Calculations on delafossite YCuO2 (R-3m) with HSE06 yield a theoretical direct band gap of 4.01 eV and a theoretical Eg^SOC of 3.90 eV. As measured, YCuO2 (phase not stated) has an optical gap of 3.5 eV.

Calculations on CaZn2N2 (P-3m1) with HSE06 yield a theoretical direct band gap of 1.87 eV, a ρ of 5.36 g cm⁻³ and an energy relative to competing phases of -51 meV per atom. When it is measured, the band gap is 1.9 eV (crystalline CaZn2N2, powder, 300 K, optical absorption).

With HSE06, we obtain for TlMgBr3 (Cmcm) a theoretical direct band gap of 4.62 eV.

With HSE06, we obtain for La10MgTi7O30 (P3) a theoretical direct band gap of 3.88 eV.

With HSE06, we obtain for tetragonal double perovskite Sr2CaWO6 a theoretical direct band gap of 4.59 eV and a theoretical Eg^SOC of 4.54 eV. As measured, Sr2CaWO6 (double perovskite, P21/c) has a band gap of 3.51 eV (powder, optical gap quoted from earlier work).

Calculations on aluminium monosulfide (AlS) (R3m) with HSE06 yield a theoretical direct band gap of 3.30 eV.

With HSE06, we obtain for Ca2Mg2As3 (C2/m) a theoretical direct band gap of 1.16 eV and a theoretical Eg^SOC of 1.03 eV.

With HSE06, we obtain for IrSbSe4 (C2/m) a theoretical direct band gap of 1.12 eV and a theoretical Eg^SOC of 0.95 eV.

Calculations on Cs2BiSb2 (Fmmm) with HSE06 yield a theoretical direct band gap of 0.44 eV.

Calculations on BaAuO2 (C2/m) with HSE06 yield a theoretical direct band gap of 2.98 eV.

With HSE06, we obtain for As2TeSe2 (P2_1/c) a theoretical direct band gap of 1.85 eV.

With HSE06, we obtain for Y3ScO6 (Ia-3) a theoretical direct band gap of 5.37 eV.

Calculations on Y4In3(BAs2O8)(AsO4)6 (I-42m) with B3LYP yield a theoretical direct band gap of 4.47 eV, a theoretical Eg^SOC of 4.46 eV, a ρ of 4.79 g cm⁻³ and an energy relative to competing phases of 156 meV per atom.

With r2SCAN, we obtain for magnesium ditantalate (MgTa2O6) (P321) a theoretical direct band gap of 4.09 eV. Measurements on MgTa2O6 (P42/mnm) find an optical gap of 4.28 eV (at an unstated temperature, from the absorption edge in transmission, on a single crystal).

With HSE06, we obtain for 3R-molybdenum(IV) selenide (R3m) a theoretical direct band gap of 1.92 eV and a theoretical Eg^SOC of 1.32 eV. As measured, MoSe2 (3-layer polytype, R3m) has an optical gap of 1.4 eV (nanostructure, 2 layers, 4 K, photoluminescence). As measured, MoSe2 (P63/mmc) has a smallest direct gap of 1.42 eV (bulk).

With HSE06, we obtain for AgAlCr4Se8 (F-43m) a theoretical direct band gap of 1.41 eV.

With HSE06, we obtain for In2Ge2O7 (Fd-3m) a theoretical direct band gap of 3.17 eV, a theoretical Eg^SOC of 3.15 eV, a ρ of 7.05 g cm⁻³ and an energy relative to competing phases of 30 meV per atom. Measurements on In2Ge2O7 (C2/m) find a band gap of 4.43 eV.

With r2SCAN, we obtain for Zn3BeO4 (I-42m) a theoretical direct band gap of 2.13 eV.

Calculations on Mg2MnF6 (P4_2/mnm) with HSE06 yield a theoretical direct band gap of 5.76 eV.

With HSE06, we obtain for CaCu2SiSe4 (Pmn2_1) a theoretical direct band gap of 2.52 eV, a theoretical Eg^SOC of 2.43 eV, a ρ of 4.46 g cm⁻³ and an energy relative to competing phases of 33 meV per atom.

With r2SCAN, we obtain for Sc6Te5S (C2/m) a theoretical direct band gap of 0.44 eV.

Calculations on YCrTeO6 (P-31c) with HSE06 yield a theoretical direct band gap of 4.64 eV.

With HSE06, we obtain for KZnP (P6_3/mmc) a theoretical direct band gap of 1.68 eV.

With r2SCAN, we obtain for nickel(II) chromate (NiCrO4) (Cmcm) a theoretical direct band gap of 1.71 eV.